First-principles data

Compound  Symmetry  System  Method  Remark  Ionization potential [eV]  expt.
Li1 O1 S1 V1(11-20)  R3m, no. 160  t_film = 4.4 Å  DFT-PBEsol  doubtful: the cells may differ in a second way, such as a distortion that only some of them made, so their differences needn't come from the stated change  3.90  -
mohite (Cu2SnS3)  -  (010)-oriented surface, t_film = 11.3 Å  DFT (LDA)  -  5.03  Cu2SnS3 (Cc): ionisation energy 5.18 eV (powder, photoemission yield spectroscopy)
As2 Nb1 Ta1(010)  Imm2, no. 44  t_film = 3.4 Å  hybrid DFT (HSE06)  -  5.14  -
hexagonal CsCdBr3(10-10)  -  t_film = 19.8 Å  DFT (r2SCAN)  -  6.08  -
K1 Sb1 Se2(001)  P2/c, no. 13  t_film = 6.3 Å  DFT-PBE  -  4.86  -
In1 K1 Te2(101)  I4/mcm, no. 140  t_film = 11.1 Å  DFT-PBEsol  -  4.76  -
BaGeF6  R-3m  (11-20) surface, 3.7 Å film  PBE+D3  -  8.70  -
Cs2 O1(11-20)  R-3m, no. 166  t_film = 6.4 Å  DFT-PBE  -  2.26  -
As3 Ga2 In1(100)  Imm2, no. 44  t_film = 6.1 Å  PBE0@PBE  -  5.67  -
Hf1 S4 Zr1(010)  P2_1/m, no. 11  t_film = 7.5 Å  DFT-PBEsol  -  5.60  -
Hg2 Se1 Te1(11-20)  P3m1, no. 156  t_film = 4.6 Å  hybrid DFT (HSE06)  -  5.85  -
rock-salt RbBr(001)  Fm-3m, no. 225  t_film = 17.0 Å  DFT-PBE  -  5.82  -
Ca1 O4 S1(110)  F-43m, no. 216  t_film = 9.1 Å  WC  -  6.64  -
TiGeO4  Cmmm  (010) surface, 9.8 Å film  DFT-PBE  -  7.44  -
Hg1 Mg1 O2(11-20)  P3m1, no. 156  t_film = 10.1 Å  DFT-PBE  -  5.97  -
Mo1 S4 W1  Cm, no. 8  two-dimensional crystal, 1 monolayer  PBE0@PBE  -  6.39  -
Cu3 In2 O6 Sc1(010)  C2/m, no. 12  t_film = 9.8 Å  DFT (LDA)  -  4.81  -
Pb3 S2 Se1(110)  I4/mmm, no. 139  t_film = 6.0 Å  DFT-PBEsol  -  4.36  -
Al1 Ga3 N4(11-20)  P3m1, no. 156  t_film = 4.8 Å  DFT-PBEsol  -  5.48  -
Cl3 Y1  C2/m, no. 12  two-dimensional crystal, 2L  LAK  -  8.77  -
alpha-Li2O(110)  -  t_film = 13.1 Å  PBEsol+D3  -  4.87  -
S3 Se1 Te1 Zn5(010)  Imm2, no. 44  t_film = 3.9 Å  HSEsol  -  5.72  -
Mg2Sb2SeS5  -  sheet  PBE+D3  doubtful  6.20  -
wurtzite AlAs  P63mc  (11-20) surface, 8.1 Å film  DFT-PBEsol  -  5.54  AlAs (F-43m): ionisation energy 6 eV
orthorhombic tridymite (SiO2)  C222_1, no. 20  (110)-oriented surface, t_film = 8.8 Å  HSE06@PBE  -  8.47  SiO2 (amorphous): ionisation energy 9.4 eV
Ge1 Si1(010)  Imm2, no. 44  H-passivated thin film, t = 11.9 Å  DFT-PBE  -  4.52  -
beta-Ge3N4  P63/m  (0001) surface, 4.6 Å film  DFT-PBE  -  6.09  -
Hf2 Mg1 O5(001)  Cmcm, no. 63  t_film = 10.4 Å  DFT-PBE  -  5.44  -
Mo1 Te2  -  two-dimensional crystal  WC  -  5.00  -
rutile GeO2(101)  -  t_film = 7.3 Å  DFT (LDA)  -  7.45  -
Al1 F1 O1  Pmmn, no. 59  two-dimensional crystal, 3L  PBE0@PBE  -  9.65  -
BiSb3  R3m  (11-20) surface, 8.7 Å film  DFT-PBE  -  4.10  -